First-principles data

With PBEsol, at 300 K with vibrations, we obtain for Zn2Hf5O11F2 [P1] an atomic volume at 300 K with phonon contributions (PBEsol) of 11.35 Å^3/atom.

With PBEsol, at 300 K with vibrations, we obtain for Sc2Al [P63/mmc] an atomic volume at 300 K with phonon contributions (PBEsol) of 20.90 Å^3/atom.

Calculations on Th3InN [Pm-3m] with PBEsol, at 300 K with vibrations yield an atomic volume at 300 K with phonon contributions (PBEsol) of 24.39 Å^3/atom.

With PBEsol, at 300 K with vibrations, we obtain for Th2Au2InAl [P-4m2] an atomic volume at 300 K with phonon contributions (PBEsol) of 26.04 Å^3/atom.

With PBEsol, at 300 K with vibrations, we obtain for LaAsO4 [I41/amd] an atomic volume at 300 K with phonon contributions (PBEsol) of 14.90 Å^3/atom.

With PBEsol, at 300 K with vibrations, we obtain for CaAl2ThO6 [Pmn21] an atomic volume at 300 K with phonon contributions (PBEsol) of 10.56 Å^3/atom.

As measured, NaHg2O2I (P6222) has a volume of 21.50 Å³/atom (diffraction). Calculations on NaHg2O2I [P6222] with PBEsol, at 300 K with vibrations yield an atomic volume at 300 K with phonon contributions (PBEsol) of 21.81 Å^3/atom.

Calculations on Ta2CAs [P63/mmc] with PBEsol, at 300 K with vibrations yield an atomic volume at 300 K with phonon contributions (PBEsol) of 14.04 Å^3/atom.

In experiments on K2NaInAs2 (Ibam), the volume is 29.26 Å³/atom (diffraction). Calculations on K2NaInAs2 [Ibam] with PBEsol, at 300 K with vibrations yield an atomic volume at 300 K with phonon contributions (PBEsol) of 29.56 Å^3/atom.

Calculations on U3Zr2Ir15 [P4/mmm] with PBEsol, at 300 K with vibrations yield an atomic volume at 300 K with phonon contributions (PBEsol) of 15.79 Å^3/atom.